First-principles data

Ti3Re2Ag [P4/mmm] by r2SCAN+rVV10 => formation energy -0.31 eV/atom
Mg2SnS4 [Pnma] by r2SCAN => formation energy -1.16 eV/atom
trigonal IrTe2 by r2SCAN+rVV10 => formation energy -0.31 eV/atom
LaCuS2 [P21/c] by r2SCAN => formation energy -1.69 eV/atom
SbOBr [P4/nmm] by HSE06+D3 => formation energy -1.01 eV/atom
La2MnN3 [P1] by r2SCAN => formation energy -1.27 eV/atom
ordered AgTe1.5S0.5 [P21/c] by HSE06 => formation energy -0.05 eV/atom
AgMg2GaTe4 [I-4] by HSE06 => formation energy -0.71 eV/atom
L12 LuPt3 [Pm-3m] by r2SCAN => formation energy -1.12 eV/atom
příbramite (CuSbSe2) by r2SCAN => formation energy -0.25 eV/atom; vs observed: formation enthalpy -98.4 kJ/mol, or -0.255 eV per atom (at 298 K, by electromotive force measurements)
NiSO4 [Cmcm] by r2SCAN+U => formation energy -1.52 eV/atom; vs observed: formation enthalpy -873 kJ/mol (powder, 298.15 K, calorimetry)
ScIrO3 [Pnma] by r2SCAN => formation energy -2.19 eV/atom